With CHGNet 0.3.0 (machine-learned potential), we obtain for tetragonal ZrFeMnGe₂ [I-4m2] (biaxially strained by +3% in the (110) plane) a volume of 15.8 Å³/atom.
Calculations on orthorhombic Ni₃PtPdCo₃ [Fmmm] with r2SCAN meta-GGA yield a volume of 12.0 Å³/atom.
With optPBE-vdW, we obtain for alpha-HgS (at p = 1 GPa) a volume of 25.0 Å³/atom. When HgS (P3221) at ambient pressure is measured, the volume is 23.55 Å³/atom (diffraction).
With r2SCAN meta-GGA, we obtain for cubic Cu₄AgSc [F-43m] a volume of 13.9 Å³/atom.
With PET-OMat-S (machine-learned potential), we obtain for ZrMo3V2N6 [P3m1] a volume of 10.0 Å³/atom.
Calculations on tetragonal Sn₄TiZr₄Sc [P4/m] with PET-OMat-S (machine-learned potential) yield a volume of 22.6 Å³/atom.
Calculations on cubic HgCsBr₃ [Pm-3m] with DFT (PBEsol) yield a volume of 34.0 Å³/atom. Experiment gives HgCsBr3 (Pm-3m) a volume of 38.42 Å³/atom (diffraction).
With r2SCAN meta-GGA, we obtain for SnSi2O6 [C222] (-1.2% biaxial strain in the (001) plane) a volume of 16.0 Å³/atom.